According to GW (G0W0 from r²SCAN), Zn4B6O13 (No. 217) has a computed band gap of 6.60 eV. Experiment gives it a band gap of 5.82 eV (powder, absorption spectroscopy).
According to r²SCAN+U, Cs3FeO4 (No. 23) has a computed band gap of 0.95 eV.
At the HSE06 level, Cs2P2Se6 (No. 71) shows a computed band gap of 1.81 eV.
According to GW (G0W0 from r²SCAN), KAcF4 (P-6) has a computed band gap of 10.70 eV.
According to PBE, Hf3TaC4 (No. 221) has a computed band gap of 0.00 eV.
At the HSE06 level, Li2TiGeO5 (P-1) shows a computed band gap of 4.60 eV.
At the HSE06 level, RbNaVSe3 (No. 15) shows a computed band gap of 1.32 eV.
According to r²SCAN+U, MnPtO3 (No. 148) has a computed band gap of 1.66 eV.
At the r²SCAN level, InS (No. 58) shows a computed band gap of 1.79 eV. Measurements on InS (Pnnm) find a band gap of 2.07 eV (orthorhombic, 4.2 K).
According to HSE06, BaZrTeO6 (No. 188) has a computed band gap of 4.35 eV.
At the r²SCAN level, YThFe4Ge4 (P4/mmm) shows a computed band gap of 0.00 eV.
At the r²SCAN level, LaIrH6 (R-3m) shows a computed band gap of 3.01 eV.
At the HSE06 level, CsCu3S2 (No. 164) shows a computed band gap of 2.85 eV.
At the DD-r²SCANH with spin-orbit coupling level, LuY2O4I (Cmcm) shows a computed band gap of 6.22 eV.
According to r²SCAN, La5Al8 (No. 160) has a computed band gap of 0.00 eV.
At the HSE06 level, CoTc2O8 (C2/c) shows a computed band gap of 2.96 eV.